Computed values

compound	symmetry	system	theory	remark	result	measured
In<sub>2</sub>GaAlSe<sub>6</sub>	-	two-dimensional (2D) nanosheet, +6% biaxial strain in its plane	DFT (PBEsol)	-	ionization energy 5.84 eV	-
rock-salt ZrN	-	-	PET-OMat-S (machine-learned potential)	-	volume 12.1 Å³/atom	volume 11.99 Å³/atom (diffraction)
ZrTi3NbN5	I4mm	-	PET-OMat-S (machine-learned potential)	-	elastic constant C44 109.8 GPa; Poisson's ratio (Hill average) 0.282; longitudinal speed of sound in a polycrystal 8.454 km/s; transverse speed of sound in a polycrystal 4.659 km/s; elastic Debye temperature 705.5 K	-
Sr<sub>2</sub>PbTiO<sub>6</sub>	I4/m, tetragonal	-	WC	doubtful: it includes the strain energy of another functional's geometry	energy relative to the P4mm structure -45.64 meV/atom	-
ordered Hf<sub>0.5</sub>Zr<sub>0.5</sub>S<sub>2</sub>	P-3m1, trigonal	-0.8% biaxial strain in the (0001) plane	DFT-LDA	-	volume 20.7 Å³/atom	-
TiPtS<sub>2</sub>Se<sub>2</sub>	P-3m1, trigonal	+3% biaxial strain in the (0001) plane, other dimensions held	rev-vdW-DF2	-	energy relative to the unstrained cell 17.43 meV/atom; mean in-plane stress, positive in tension 4.510 GPa	-
ordered Ga<sub>0.75</sub>Al<sub>0.25</sub>N	P3m1, trigonal	-2.4% biaxial strain in the (10-10) plane	GFN1-xTB (tight binding)	-	energy relative to the unstrained cell 9.431 meV/atom; mean in-plane stress, positive in tension -5.026 GPa	-
PbSnSe<sub>2</sub>Te	-	two-dimensional (2D) nanosheet	rev-vdW-DF2	-	formation energy -0.22 eV/atom	-